{"compound": "Co2Ge3O8", "space_group": "C2/m, No. 12", "system": "Sn replacing Ge (site 2 of 2), 1 of 6 replaced", "method": "PBEsol+DMFT", "maximum dynamically screened moment of a d shell in the paramagnetic state [μ_B]": 2.911, "largest equal-time local magnetic moment of any d shell [μ_B]": 2.928}
{"compound": "Ba4MnCuSi6", "space_group": "Fmm2, No. 42", "method": "HSE06", "remark": "not the ground state", "net magnetization [μB/atom]": 0.36}
{"compound": "Ag9Cu (110)", "space_group": "Pmmm, No. 47", "system": "slab thickness = 6.9 Å", "method": "HSE12s", "theoretical band-gap energy [eV]": 0.00}
{"compound": "NaCuClI", "space_group": "P3m1", "system": "neutral Na interstitial, 36-atom cell, from the pure elements", "method": "r²SCAN", "remark": "doubtful: it includes the strain energy of another functional's geometry", "ΔEf [eV]": 0.46}
{"compound": "Pt2Pd8Sn", "space_group": "P-1, No. 2", "system": "neutral Pd-site vacancy (site 1 of 4), 33-atom supercell", "method": "HSE06", "density of states N(E) averaged over approximately EF ± 0.4 eV [states/eV per atom]": 0.761}
{"compound": "Na2ZrGe2SO6", "space_group": "P-1", "system": "middle pair", "method": "vdW-DF2", "remark": "doubtful: it includes the strain energy of another functional's geometry", "pair binding energy (negative = bound) [eV]": -0.509}
{"compound": "LiTl2TiCl6", "space_group": "P-3m1", "system": "(10-10) surface, 11.9 Å film", "method": "r²SCAN", "electron affinity (EA) [eV]": 3.98}
{"compound": "In3N2P (100)", "space_group": "Imm2, No. 44", "system": "slab thickness = 3.7 Å", "method": "BEEF-vdW", "theoretical minimum vertical band gap [eV]": 1.629}
{"compound": "YSc8 (110)", "space_group": "I4/mmm, No. 139", "system": "slab thickness = 6.9 Å", "method": "MS1", "density of states N(E) averaged over approximately EF ± 0.2 eV [states/eV per atom]": 2.020}
{"compound": "AgInSe2 (silver indium selenide)", "space_group": "P21, No. 4", "method": "MACE-MPA-0 (machine-learned potential)", "G_Hill [GPa]": 10.10, "Hill-averaged Young's modulus [GPa]": 27.73, "highest Γ-point phonon frequency of the simulation cell [cm^-1]": 210.8, "Voigt-Reuss-Hill Poisson ratio ν_VRH": 0.372, "isotropic aggregate VP [km s⁻¹]": 3.034, "polycrystalline transverse sound velocity [km s⁻¹]": 1.368, "expt.": "AgInSe2 (I-42d): transverse speed of sound 1.51 km/s (by ultrasonic resonance interference, on a polycrystal); AgInSe2 (tetragonal chalcopyrite, I-42d): longitudinal speed of sound 3.296 km/s (ceramic, ultrasonic resonance interference)"}
{"compound": "Hf2Br5I", "space_group": "Amm2, No. 38", "method": "rVV10", "atomic volume [Å³ per atom]": 31.6}
{"compound": "WMoIrAg", "space_group": "Pmm2", "method": "PBEsol", "density of states N(E) averaged over approximately EF ± 0.4 eV [states/eV per atom]": 0.731}
{"compound": "CsRbPdS2 (100)", "space_group": "Imm2, No. 44", "system": "slab thickness = 11.0 Å", "method": "HSE03", "theoretical minimum vertical band gap [eV]": 1.120}
{"compound": "Ti2GaN", "system": "(11-20)-oriented slab, thickness: approx. 9 Å, indexing: ordered cell, substitution: Zr for outermost Ti", "method": "r²SCAN", "theoretical band-gap energy [eV]": 0.00}
{"compound": "RuTlF6 (11-20)", "space_group": "R-3m, No. 166", "system": "slab thickness = 7.7 Å", "method": "HISS", "net magnetization [μB/atom]": 0.38}
{"compound": "MgZn2Se3 (100)", "space_group": "I-4m2, No. 119", "system": "slab thickness = 10.1 Å", "method": "r²SCAN", "ionization potential [eV]": 6.10}
{"compound": "IrAsTe", "space_group": "P21/c", "system": "(001) surface, 9.3 Å film", "method": "TM", "ionization potential [eV]": 4.72}
{"compound": "MgV2O5", "space_group": "Cmcm, No. 63", "system": "W replacing vanadium, 1 of 12 replaced", "method": "r2SCAN+D3(BJ)", "total spin magnetic moment of the cell [μ_B]": 11, "largest single-site spin moment (m_max) [μ_B]": 0.871}
{"compound": "antiperovskite Ni3InN", "system": "Zn replacing In, 1 of 8 replaced", "method": "LDA", "density of states N(E) averaged over approximately EF ± 0.4 eV [states/eV per atom]": 0.518}
{"compound": "Pb4S3Se", "space_group": "P21/m, No. 11", "method": "MS0", "remark": "doubtful", "directionally averaged hole effective mass (harmonic mean) [m₀]": 0.134}
{"compound": "WPtCu", "space_group": "P4/nmm", "method": "PBEsol", "atomic volume [Å³ per atom]": 14.0}
{"compound": "La2AgGa2", "space_group": "C2/m, No. 12", "system": "neutral Ga-site vacancy (9-fold site), 30-atom supercell", "method": "r2SCAN+SOC", "density of states N(E) averaged over approximately EF ± 0.4 eV [states/eV per atom]": 0.761}
{"compound": "inverse perovskite La3InN", "system": "neutral N-site vacancy, 40-atom supercell", "method": "PBEsol", "density of states N(E) averaged over approximately EF ± 0.4 eV [states/eV per atom]": 0.663}
{"compound": "CsRbAg2HfSe4", "space_group": "P2", "system": "neutral Rb vacancy, 36-atom cell, from the pure elements", "method": "r2SCAN+D3(BJ)", "ΔEf [eV]": 3.51}